{"compound": "ZrSnO4", "space_group": "I-4m2", "method": "DFT-HSE06", "calculated band gap [eV]": 4.94}
{"compound": "wurtzite gallium monophosphide", "system": "+0.75% biaxial strain in the (10-10) plane", "observed": "unstrained GaP (F-43m): volume = 20.24 Å³/atom (diffraction)", "method": "DFT-r2SCAN", "atomic volume [Å^3/atom]": 20.5}
{"compound": "D022 NbGa3", "method": "DFT-PBEsol", "near-Fermi-level density of states (DOS, window half-width ≈ 0.2 eV) [states/eV per atom]": 0.159, "average Fermi velocity [10⁵ m/s]": 3.496, "polarization-averaged intraband plasma energy [eV]": 2.322, "bare in-plane plasma frequency ω_p,ab [eV]": 2.268, "Drude ħω_p (c-axis component) [eV]": 2.427, "ρ × λ (directional average) [10⁻¹⁶ Ω m²]": 43.88}
{"compound": "In4P2AsSb", "space_group": "P3m1", "method": "vdW-DF2", "elastic stiffness c44 [GPa]": 17.06, "Poisson's ratio from the Hill-averaged bulk and shear moduli": 0.275, "estimated Vickers hardness (empirical correlation) [GPa]": 3.010, "v_L (polycrystal) [km/s]": 3.726, "v_t (polycrystal) [km/s]": 2.078, "Θ_D (elastic) [K]": 216.3}